Ag3 Ga1 in Pm-3m; DFT-PBEsol; atomic volume: 16.4 A^3/atom
In1 Ni5 P1 in P4/mmm; AM05; atomic volume: 12.0 A^3/atom
Ag2 Se1 Sn1 Te2 in Cmc21; r2SCAN+D3(BJ); atomic volume: 31.0 A^3/atom
O2 Sn1 in P6322; DFT-PBEsol; atomic volume: 24.0 A^3/atom [experimental value: O2 Sn1 (P42/mnm): volume 11.92 Å³/atom (diffraction)]
Al1 Ge1 Pt1 in F-43m; MS-B86bl (remark: doubtful: the cell may not be fully relaxed); atomic volume: 17.5 A^3/atom
TiMo2Ir in F-43m; DFT (LDA); atomic volume: 14.7 A^3/atom
Ba2Sr7CaMg2 in I4mm; MACE-MPA-0 (machine-learned potential); atomic volume: 49.0 A^3/atom
ordered Si0.25Ge0.75O2 in P-4, ε_biax = -2.4% in the (001) plane; r2SCAN50; atomic volume: 15.3 A^3/atom
CrB-type MnB; DFT-HSE06 (remark: doubtful); atomic volume: 9.0 A^3/atom [experimental value: MnB (Pnma): volume 8.59 Å³/atom (300 K, diffraction)]
Co1 Eu1 Fe1 P2 in I-4m2; optB88-vdW+U; atomic volume: 16.1 A^3/atom
Ga1 La1 Pd1 Y1 in Amm2; DFT-HSE06; atomic volume: 25.3 A^3/atom
ordered LiIn0.5Al0.5SeS in C2; DFT-PBEsol; atomic volume: 22.3 A^3/atom
CsZnAs in P-6m2; vdW-DF3-opt2; atomic volume: 29.9 A^3/atom
Rb1 Se1 in P-6m2; DFT-PBEsol; atomic volume: 37.1 A^3/atom
ordered Cd0.125Zn0.875Se0.25Te0.75 in Pmm2, ε_biax = +0.8% in the (010) plane; DFT-PBEsol; atomic volume: 27.4 A^3/atom
HfTa2V3N6 in P-6m2; DFT-HSE06; atomic volume: 9.6 A^3/atom
Cd2SnS2Te in P3m1; vdW-DF-cx; atomic volume: 30.9 A^3/atom
H4 Te1 Y2 in R-3m; DFT-r2SCAN; atomic volume: 13.8 A^3/atom
Si1 Zn1 Zr1 in P-6m2; AM05; atomic volume: 16.3 A^3/atom
Br3 Zn1 in C2; DFT-PBEsol; atomic volume: 32.7 A^3/atom
O2 Sr1 Zn1 in R-3m, ε_biax = +1% in the (10-10) plane; r2SCAN+D4; atomic volume: 18.8 A^3/atom [experimental value: unstrained O2 Sr1 Zn1 (Pnma): volume 13.90 Å³/atom (diffraction)]
Cl1 Cs2 I5 Pb1 in I4mm; DFT-PBEsol; atomic volume: 42.0 A^3/atom
ordered Ba0.5Ca0.5F in R-3m, -0.8% uniaxial strain parallel to [11-20]; CAM-B3LYP; atomic volume: 26.3 A^3/atom
Al3 Cu2 Ta3 in P3m1; EAM (force field); atomic volume: 17.6 A^3/atom
N2 O1 Ta1 Y1 in Pmc21; DFT-PBEsol; atomic volume: 12.4 A^3/atom
Ga1 In1 S2 Se1 in Cmc21, -2.25% uniaxial strain parallel to [010]; DFT (LDA); atomic volume: 22.1 A^3/atom
Li1 Mn1 Sb1 in P4/nmm; DFT-r2SCAN (remark: not the ground state; doubtful); atomic volume: 23.5 A^3/atom
Na1 P1 Pt1 S4 in I4/mcm, at a pressure of 1 GPa; DFT-r2SCAN; atomic volume: 22.7 A^3/atom
Cs1 Na1 O3 Ti1 in Cmcm; MACE-MPA-0 (machine-learned potential); atomic volume: 16.7 A^3/atom
Ag3 Mn3 O4 in R-3m; DFT-PBEsol (remark: not the ground state); atomic volume: 15.5 A^3/atom
LiYAuAl in F-43m; DFT-r2SCAN; atomic volume: 18.4 A^3/atom
Al1 B1 N1 P1 in Pmm2, ε_biax = -3% in the (010) plane; DFT-HSE06; atomic volume: 10.7 A^3/atom